Computed values

In experiments on KCdF3 (Pnma) at ambient pressure, the volume is 16.13 Å³/atom (diffraction). According to r2SCAN meta-GGA, cubic perovskite potassium cadmium trifluoride (at a pressure of 12 GPa) has a volume of 15 Å³ per atom.

At the DFT-LDA level, PdAu2Ag2Sb (P-4m2) (+1.5% shear strain between [110] and [001]) shows an electronic DOS in a window of about ±0.2 eV centered on the Fermi energy of 0.417 states/eV per atom, a strain energy E_s of 0.306 meV atom⁻¹ and a τ_shear of 0.356 GPa.

According to DFT (PBE), cubic trivanadium silicide (biaxially strained by -2% in the (111) plane) has an electronic DOS in a window of about ±0.2 eV centered on the Fermi energy of 1.388 states/eV per atom, a strain energy E_s of 8.427 meV atom⁻¹ and a direction-averaged in-plane stress σ_ip (positive for tension) of -6.080 GPa.

According to r2SCAN meta-GGA, hexagonal NbCrAlC (P-6m2) (biaxially strained by +2.4% in the (11-20) plane) has a cell parameter a of 3.035 angstrom, a lattice parameter c of 13.56 angstrom, a crystal density of 5.758 g/cc, an average distance from each atom to its closest neighbor of 2.239 angstrom, a min. Nb–1NN distance of 2.186 angstrom and a distance from niobium to the furthest atom in its first coordination sphere of 2.210 angstrom.

According to DFT (PBEsol), orthorhombic Sn3SSe2 (Immm) (remark: doubtful: it includes the strain energy of another functional's geometry) has a ΔE_f of -0.4 eV per atom.

At the PET-OMat-S (machine-learned potential) level, orthorhombic ordered Ta0.5Nb0.5Sb (Imm2) shows a volume of 22 Å³ per atom.

At the vdW-DF-C09 level, orthorhombic KBiRu2O6 (Imm2) ([001] axis strained uniaxially by -3%) shows an electronic DOS in a window of about ±0.2 eV centered on the Fermi energy of 0.599 states/eV per atom, a near-E_F spin polarization of -13.27 % and a maximum local spin moment of 1.047 Bohr magnetons.

According to PBE+D3, Sr2CaF6 (Immm) (+3.6% biaxial strain in the (001) plane) has a strain energy E_s of 15.69 meV atom⁻¹ and a direction-averaged in-plane stress σ_ip (positive for tension) of 4.337 GPa.